[PBEsol] BaTiO3 (Pm-3m), on the lattice of PbTiO3 (remark: without LO-TO splitting): ω_max(Γ) = 499 cm^-1; vs measured: unstrained BaTiO3 (tetragonal perovskite, P4mm): highest zone-centre phonon = 520 cm⁻¹ (powder, 300 K, Raman spectroscopy)
[PBE] MgO (Fm-3m), +2.4% biaxial strain in the (001) plane: E_strain = 9.138 meV per atom, direction-averaged in-plane stress σip (positive for tension) = 6.279 GPa
[SevenNet-l3i5 (machine-learned potential)] ordered Sn0.5Ge0.25Si0.25O2 (#6): bulk modulus B = 203 GPa
[PBE] Co3Te4 (#227), biaxially strained by +3% in the (001) plane: mean atomic volume = 22 Å³/atom
[MACE-MPA-0 (machine-learned potential)] ScGaO3 (#161), same cell size and shape as ScAlO3: Voigt–Reuss–Hill shear modulus = 84.25 GPa, isotropic Young's modulus in the Voigt–Reuss–Hill (VRH) scheme = 226.9 GPa, elastic stiffness coefficient c11 = 409.9 GPa, elastic stiffness coefficient c12 = 238.5 GPa, elastic stiffness coefficient c13 = 180.8 GPa, elastic stiffness coefficient c33 = 276.7 GPa
[PET-OMat-S+D3(BJ) (machine-learned potential)] HfZrO4 (P-4m2), +1.5% biaxial strain in the (001) plane: mean atomic volume = 11 Å³/atom
[PBE] ordered Zn3Ga0.5Al1.5O6 (#8) (remark: without LO-TO splitting): ω_max(Γ) = 742 cm^-1
[r2SCAN] VSnSe4, 2D slab, -1% in-plane uniaxial strain perpendicular to the shortest lattice vector: density of states within about 0.2 eV of the Fermi energy = 0.367 states/eV per atom
[LDA] TiO2(B) (#12), biaxially strained by -3% in the (001) plane: theoretical bandgap = 3.0 eV; vs measured: TiO2 (TiO2 (B), C2/m): band gap = 3.0 eV (n-type)
[HSE06] Hf3Mo2CrN6 (P3m1) (remark: not the ground state): largest on-site spin moment = 2.288 Bohr magnetons
[PBEsol] Zn7S4Se3 (R3m): theoretical bandgap = 1.4 eV
[optB88-vdW] Al2B2N3Sb (#187): mean atomic volume = 14 Å³/atom